crystal	space group	case	observed	method	remark	result
trigonal Mo2Ta2Se5Te3	P3m1	neutral antisite tantalum on the molybdenum sublattice (Ta(Mo)) (next to 6 Se), 36-atom host supercell	-	HSE06	doubtful	net spin moment of the cell 5.996 μB
LaNiCu11	P-1	neutral Cu vacancy (next to 9 Cu, 2 La and 1 Ni), 26-atom cell, from the pure elements	-	PBEsol	-	formation energy 1.2 eV
orthorhombic RuMn5Nb6	Immm	(001) face, film 6.5 angstroms in thickness	-	HISS	doubtful	work function 4.3 eV
orthorhombic GaIn5P5Sb	Pmm2	neutral missing phosphorus atom (v(P)) (site 4 of 5), 24-atom host supercell	-	DD-RSH-CAM	-	calculated gap between filled and empty levels 0.000 eV
tetragonal InPd4Ca2Sb3	P-4m2	-	-	HSEsol	-	density of states within about 0.4 eV of the Fermi level 0.407 states/eV per atom
tetragonal InNi5P	P4/mmm	sulfur-for-phosphorus substitution (S(P)), 1/4 substitution	-	PBEsol	-	substitution energy 0.8 eV
AgCuSnTe3	P21/m	neutral Cu vacancy, 24-atom cell	-	HSE06	doubtful: the cells may differ in a second way, such as a distortion that only some of them made, so their differences needn't come from the stated change	density of states within about 0.4 eV of the Fermi level 0.408 states/eV per atom
rhombohedral CuLi3Cl4	R3m	oxygen-for-chlorine substitution (O(Cl)) (site 4 of 4), 1/16 substitution	-	r2SCAN	-	net spin moment of the cell 1 μB; largest spin moment on one atom 0.346 μB
monoclinic tin niobate	C2/c	-	band gap 2.4 eV	HSE03	-	calculated band gap 2.5 eV
ilmenite-type MgGeO3	R-3	Ru substituting for Mg, 1 in 8	-	LDA	-	calculated gap between filled and empty levels 1.077 eV
rhombohedral SnAg3Mg4	R-3m	(11-20) face, film 7.1 angstroms in thickness	-	r2SCAN	-	work function 3.9 eV
monoclinic GaAl4InSe5S	Cm	-	-	PET-OMAD-S+D3(BJ) (machine-learned potential)	-	shear modulus (Hill average) 20.18 GPa; Young's modulus (Hill average) 51.32 GPa; highest zone-centre vibration of the computed cell 449.8 cm⁻¹; energy of mixing from InGa5Se5S and InAl5Se5S in the Cm structure -8.552 meV/atom; Poisson's ratio (Hill average) 0.271
In8PAs7	Cm	Pb substituting for In (site 5 of 8), 1 in 16	-	MACE-MPA-0 (machine-learned potential)	-	substitution energy 1.0 eV
MgZn7O8	R3m	Al substituting for Zn (site 1 of 7), 1 in 21	-	HSE06	-	calculated gap between filled and empty levels 0.000 eV
TlSe-type GaInTe2	-	niobium-for-gallium substitution (Nb(Ga)), 1/8 substitution	-	r2SCAN	doubtful: the moment doesn't fit the electron count, so bands are partly filled on this k-mesh	calculated gap between filled and empty levels 0.000 eV
tetragonal SnHfO4	P-42_1m	germanium-for-tin substitution (Ge(Sn)), 1/4 substitution	-	AM05	-	calculated widest gap near the Fermi level 2.529 eV; calculated gap between filled and empty levels 2.529 eV